First-principles data

[GGA-PBE] FeSi-type RuSi (space group P213): volume per atom = 13.3 Å3/atom
[GGA-PBE] rhenium iron arsenide ReFeAs (space group P-62m, no. 189), substitutional Ge on the As site (Ge_As) (3-fold site), 1/9 substitution: electronic DOS in a window of about ±0.4 eV centered on the Fermi energy = 0.829 states/eV per atom, spin polarization P close to the Fermi level = 1.88 %, net spin magnetisation per cell = 0.819 μ_B, largest on-site spin moment = 0.121 μ_B
[PET-MAD-S 1.6 (machine-learned potential)] Cd2ZnSTe2 (space group P3m1, no. 156): volume per atom = 29.5 Å3/atom
[HSE06@PBE] rubidium lanthanum oxide RbLaO2 (space group R-3m, no. 166), substitutional S on the O site (S_O), 1/14 substitution: calculated max. energy gap near E_F = 4.572 eV, calculated energy of the lowest unoccupied state relative to the highest occupied state = 4.572 eV
[GGA-PBEsol] NdYTa2O8 (space group P2): formation enthalpy = -3.32 eV per atom
[PBE+D3(BJ)] rhombohedral WS2, two-dimensional (2D) nanosheet, 4-layer slab (remark: doubtful): valence band maximum below the vacuum level = 4.91 eV [experiment: WS2 (R3m): ionisation energy = 5.74 eV (film, 1 layer)]
[GGA-PBE] Ga3AlAs4 (space group Cm), (010) surface, 10.2 Å film: calculated bandgap = 0.85 eV [experiment: Ga0.75Al0.25As (alloy, F-43m): band gap = 1.81 eV (film, 300 K, direct, reflectivity)]
[WC] FeB2 (space group Pnma), (100) surface, 11.9 Å film: calculated bandgap = 0.00 eV
[GFN1-xTB (tight binding)] Sn (space group I4/mmm, no. 139): volume per atom = 36.2 Å3/atom [experiment: Sn (I41/amd): volume = 27.06 Å³/atom (298 K, diffraction)]
[r2SCAN meta-GGA] Sn2S3Te (space group Ima2): a-axis length = 7.844 Å, b-axis length = 10.68 Å, lattice parameter c = 7.514 Å
[GGA-PBE] platinum silicide PtSi4 (space group P4/nbm, no. 125), (101) surface plane, 7.3 Å slab: mean nearest-neighbour distance = 2.417 Å, slab thickness d between the centres of the outermost atoms = 5.856 Å, minimum nearest-neighbour distance = 2.357 Å
[HSE06 hybrid DFT] magnesium zinc oxide Mg3ZnO4 (space group Pm-3m, no. 221): calculated bandgap = 3.94 eV